DFT results

In the lab, CoAl (Pm-3m) shows a bulk modulus of 162 GPa. B2 CoAl (Pm3̄m, No. 221) was studied in DFT (PBEsol), where its bulk elastic modulus equals 194 GPa.

Experiment gives AlSb (sphalerite, F-43m) a bulk modulus of 59.3 GPa (300 K, from elastic constants, ultrasonic wave propagation). wurtzite AlSb (P6₃mc, No. 186) was studied in DFT (PBEsol), where its bulk elastic modulus equals 54 GPa.

Al₄AsP₃ (P4̄3m, No. 215) was studied in PET-OMat-S (machine-learned potential), where its bulk elastic modulus equals 79 GPa.

Within MACE-MPA-0+D3(BJ) (machine-learned potential), LiO₃Br (R3m, No. 160) is found to have a bulk elastic modulus of 23 GPa.

CsAu (Pm-3m) (at 3 GPa) was studied in DFT (PBEsol), where its bulk elastic modulus equals 30 GPa.

delafossite AgInO₂ (R3̄m, No. 166) (-0.5% isotropic strain within the (0001) plane) was studied in DFT (PBEsol), where its bulk elastic modulus equals 128 GPa.

Al2Mo (P4/mmm) was studied in DFT (PBEsol), where its bulk elastic modulus equals 118 GPa.

Ba₃PbF₈ (Pm3̄m, No. 221) was studied in DFT (PBEsol), where its bulk elastic modulus equals 66 GPa.

In experiments on HAlO2 (Pmn21), the bulk modulus is 152 GPa (powder, static compression). δ-HAlO₂ (Pmn2₁, No. 31) was studied in DFT (PBEsol), where its bulk elastic modulus equals 179 GPa.

In the lab, SrSi2 (SrSi2 type, P4332) shows a bulk modulus of 50.3 GPa. SrSi2 (R-3m) was studied in DFT (r2SCAN), where its bulk elastic modulus equals 61 GPa.

Within DFT (PBEsol), LuScInN₃ (I4mm, No. 107) is found to have a bulk elastic modulus of 188 GPa.

Within DFT (PBEsol), Heusler HfPd₂Al (Fm3̄m, No. 225) (under 16 GPa) is found to have a bulk elastic modulus of 245 GPa.